formula & symmetry & case & method & V/N [A^3/atom] & lab value \\
\hline
NbMo & Cmmm, no. 65 & - & MACE-MPA-0 (machine-learned potential) & 16.8 & - \\
WN & P63/mmc & - & PBEsol & 10.0 & WN (P-6m2): volume = 10.23 Å³/atom (diffraction) \\
PtInSn & P-4m2, no. 115 & - & PET-OMat-S (machine-learned potential) & 22.9 & - \\
WMoIrAg & Pmm2, no. 25 & - & PET-OMat-S (machine-learned potential) & 15.6 & - \\
full-Heusler TaCo$_{2}$Sn & - & - & MACE-MPA-0 (machine-learned potential) & 14.3 & - \\
SiSn & P-6m2 & - & PBE & 27.9 & - \\
ZrGeO$_{4}$ & Cmmm, no. 65 & at 3 GPa & PBEsol & 11.0 & ZrGeO4 (I41/a) at ambient pressure: volume = 10.41 Å³/atom (diffraction) \\
SnSi$_{5}$Ge$_{6}$ & P3m1, no. 156 & - & GFN1-xTB (tight binding) & 23.8 & - \\